Calculated properties

When ScCo2SiC [Cmcm] is calculated with r2SCAN meta-GGA, the density is 5.68 g/cm³, the energy above competing phases is -39 meV/atom, the cohesive energy is 5.69 eV/atom and the states at Fermi level is 0.30 per eV per atom.
When H in W (4 ppm vacancies, 480°C) is calculated with DFT (PBE), the migration barrier is 0.159 eV and the trap's binding energy is 1.29 eV.
When Tl in the Ag matrix at +0.9 GPa and a temperature of 370 °C is calculated with DFT (PBEsol) (remark: positive pressure is hydrostatic tension), the solute-vacancy binding energy is 0.174 eV and the attempt frequency is 1.45 THz.
When Pb2BiF7 [Imm2, #44] is calculated with r2SCAN meta-GGA, the volume is 15.2 Å³/atom.
We ran r²SCAN+rVV10 on PbZn4Sn3O12 [R3c, #161] and found that its density is 7.41 g/cm³, its energy above competing phases is 25 meV/atom and its cohesive energy is 4.40 eV/atom.
We ran r²SCAN+D4 on actinium oxybromide [P4/nmm, #129] and found that its calculated band gap is 4.63 eV.
We ran r2SCAN meta-GGA on H in an interstitial position in NiCuAl2 [P4/mmm, #123] and found that its binding energy of one added H atom is -0.92 eV, its volume that one added H atom takes up is 3.3 Å³ and its change of the cell's net moment with one H atom added is 0.00 μB.
When caesium nitrite [Cm, #8] is calculated with r²SCAN+rVV10, the volume is 22.3 Å³/atom.
When CuAl5Se8 [F-43m] is calculated with HSE06 hybrid DFT, the calculated band gap is 1.67 eV.
As measured, Ca2SiO4 (β (larnite), P21/c) has a formation enthalpy of -2304.8 kJ/mol (298 K). We ran r2SCAN meta-GGA on C2S [Pna2_1, #33] and found that its formation energy is -3.31 eV/atom.
When the (110) Cs3Ir4Sn4 surface [I-43m, #217] is calculated with r²SCAN+rVV10, the surface energy is 0.42 J/m2.
We ran HSE (33% exact exchange) defect energies in mass action on zinc-doped GaAs with a dopant concentration of 10^17 cm⁻³, grown at 650 °C and anion share 0.3 and found that its log10 of the holes per cm³ is 16.98, its log10 of the solubility per cm³ is 19.44 and its supersaturation is -0.901 eV.
We ran DFT (PBE) on the (110) La3Ga surface [Pm-3m, #221] and found that its work function is 2.61 eV.
We ran r2SCAN meta-GGA on La3CuO5 [Pm, #6] and found that its volume is 17.5 Å³/atom.
We ran our DFT code (r²SCAN) on magnesium-doped GaN with a dopant concentration of 10^19 cm⁻³, annealed at 800 °C after growth at 1250 °C, an anion share of 0.9 and a hydrogen partial pressure of 10^−2 bar (remark: hydrogen from H2 or its compound with the anion, whichever gives it the lower chemical potential) and found that its Fermi level at 300 K is 0.124 eV and its acceptor level is 0.218 eV.
We ran HSE (33% exact exchange) defect energies in mass action on GaAs with 40% GaP, doped with 10^19.6 cm⁻³ Zn, grown at 600 °C with anion share 0.7 and found that its supersaturation is 0.171 eV.
We ran r2SCAN meta-GGA on CeNiSi2 [Cmcm, #63] and found that its formation energy is -0.84 eV/atom.
When GaAs, doped with 10^19 cm⁻³ Be and 10^18.2 cm⁻³ Te, grown at 600 °C with anion share 0.55 is calculated with VASP (PBEsol) (remark: in holes, at the solubility limit), the log10 of the doping limit per cm³ is 20.54.
We ran r²SCAN+rVV10 on Th3Co3Sb4 [I-43d, #220] and found that its largest atomic moment is 1.05 μB, its magnetisation is 0.16 T, its size of the spin polarisation at Fermi level is 100 % and its lead of parallel spins over the best other order is 23 meV per magnetic atom.
We ran r²SCAN+rVV10 on Ba2Sb2O5 [P21/c] and found that its formation energy is -2.29 eV/atom.
When TlInAs4P10 [Pnma] is calculated with r2SCAN meta-GGA, the density is 4.04 g/cm³ and the cohesive energy is 3.17 eV/atom.
When magnesium-doped CuScO2 with a dopant concentration of 10^16.6 cm⁻³, annealed at 450 °C after growth at 450 °C, an anion share of 1, a copper share of 1 and a hydrogen partial pressure of 10^−1 bar is calculated with our DFT code (r²SCAN) (remark: hydrogen from H2 or its compound with the anion, whichever gives it the lower chemical potential), the acceptor level is 0.256 eV.
When VFe (Pm-3m) is measured, the net moment is 0.41 μB/atom (roughly). We ran r²SCAN+rVV10 on CsCl-type VFe and found that its magnetic moment is 0.41 μB/atom.
When TiC on GaN with a 14-plane AlN interlayer (strain +0%, indium in plane no. 3 of the channel) is calculated with our DFT code (LDA) (remark: planes in order from the GaN), the sheet density is 29.0 10¹²/cm², the mean barrier height is 2.21 eV, the least buckling of a nitride plane is 0.54 Å, the depth of the electron gas is 5.41 Å and the subband splitting is 0.986 eV.
We ran r²SCAN+rVV10 on the (110) surface of Na2Ca3Pd8Pb3 [Pm-3m] and found that its surface energy is 0.82 J/m2.
When Cu6ZnSn [P-6m2, #187] is calculated with DFT (PBEsol), the formation energy is -0.02 eV/atom.
We ran DD-r²SCANH with spin-orbit coupling on lutetium orthotantalate [I4_1/a, #88] and found that its calculated band gap is 6.94 eV.
We ran r2SCAN meta-GGA on La2SbO2 [Cmce] and found that its volume is 23.5 Å³/atom.
We ran r2SCAN meta-GGA on LiLa2Rh2 [Immm, #71] and found that its density is 7.50 g/cm³, its cohesive energy is 4.65 eV/atom and its states at Fermi level is 0.68 per eV per atom.
We ran r2SCAN meta-GGA on MgAu8 [C2/m, #12] and found that its volume is 17.5 Å³/atom.
When Na2Pd3Ge [R-3m, #166] is calculated with r²SCAN+rVV10, the formation energy is -0.39 eV/atom.
We ran r2SCAN meta-GGA on lutetium disilicate [C2/m, #12] and found that its magnetic moment is 0.00 μB/atom.